1. orthorhombic PdPbO2 (Imma, no. 74), +1.5% uniaxial strain along [001], other dimensions held: GGA-PBEsol (remark: doubtful) D(E) averaged from about 0.2 eV below to about 0.2 eV above E_F 0.074 states/eV per atom
2. triclinic VZrCa2O6 (P-1, no. 2): PBE+U average volume per atom 12.3 Å³ per atom
3. trigonal Ga2NP (P3m1, no. 156): LDA (remark: doubtful: it includes the strain energy of another functional's geometry) formation energy -0.33 eV per atom
4. hexagonal La2O3 (P-3m1), +1% biaxial strain in the (0001) plane: GGA-PBE length of lattice vector a 3.977 Å, cell parameter along the c axis 6.108 Å, calculated density 6.466 g/cm³, mean distance to the closest neighbouring atom 2.458 Å, minimum first-shell coordination distance d_min of La 2.386 Å, maximum first-shell bond length around lanthanum 2.748 Å; vs expt.: unstrained La2O3 (hexagonal, P-3m1): a = 3.937, c = 6.13 Å, density = 6.51 g/cm³ (X-ray)
5. cubic HfPbO3 (Pm-3m, no. 221), on the lattice of PbTiO3: SevenNet-0 (machine-learned potential) (remark: without LO-TO splitting) highest Γ-point phonon frequency 731 cm-1
6. cubic SnCs4S4 (P-43m, no. 215): GGA-PBE length of lattice vector a 7.122 Å, calculated density 3.579 g/cm³, mean distance to the closest neighbouring atom 2.929 Å, minimum first-shell coordination distance d_min of S 2.438 Å, maximum first-shell bond length around sulfur 2.438 Å
7. WSSe, atomically thin sheet: HSE06@PBE computed direct band gap 2.259 eV
8. orthorhombic SnNiRuSi (Pmn21, no. 31), +2.4% biaxial strain in the (100) plane, other dimensions held: PET-MAD-S 1.6 (machine-learned potential) total energy per atom referenced to zero strain 15.87 meV/atom, mean in-plane stress σ_∥ (positive = tensile) 6.372 GPa
9. L12 Pt3Ag (Pm-3m), +1% biaxial strain in the (110) plane: PET-OMat-S (machine-learned potential) average volume per atom 16.1 Å³ per atom; vs expt.: unstrained Pt3Ag (Pm-3m): volume = 14.83 Å³/atom (diffraction)
10. monoclinic Ge8Se3Te5 (Cm, no. 8): r²SCAN length of lattice vector a 7.682 Å, b lattice parameter 4.100 Å, cell parameter along the c axis 26.79 Å, calculated density 5.736 g/cm³, mean distance to the closest neighbouring atom 2.719 Å, ∠(a, c) of the conventional cell 92.47 °
11. InPbTe (R-3m): rev-vdW-DF2 D(E) averaged from about 0.2 eV below to about 0.2 eV above E_F 0.224 states/eV per atom
12. tetragonal SnZrBa2O6 (P4/mmm, no. 123): GGA-PBEsol shear modulus (VRH average) 96.84 GPa, Young's modulus (Voigt–Reuss–Hill average) 241.2 GPa, elastic stiffness c11 287.4 GPa, elastic stiffness c12 103.8 GPa, elastic stiffness c13 85.65 GPa
13. W2Ta2SSe7 (P3m1): rev-vdW-DF2 D(E) averaged from about 0.4 eV below to about 0.4 eV above E_F 0.362 states/eV per atom
14. tetragonal NbTiSr2O6 (P4/mmm, no. 123), +3% biaxial strain in the (001) plane, other dimensions held: GGA-PBEsol lowest q = 0 optical phonon frequency ν_opt (minus sign if imaginary) 46.42 cm-1
15. ringwoodite (Mg2SiO4): PBE0 computed bandgap energy 7.41 eV; vs expt.: Mg2SiO4 (forsterite, Pnma): band gap = 8.8 eV (298 K, approximate value)
16. monoclinic MoCr7N8 (Cm, no. 8), +1.5% biaxial strain in the (001) plane: PW91 (remark: doubtful) D(E) averaged from about 0.4 eV below to about 0.4 eV above E_F 0.628 states/eV per atom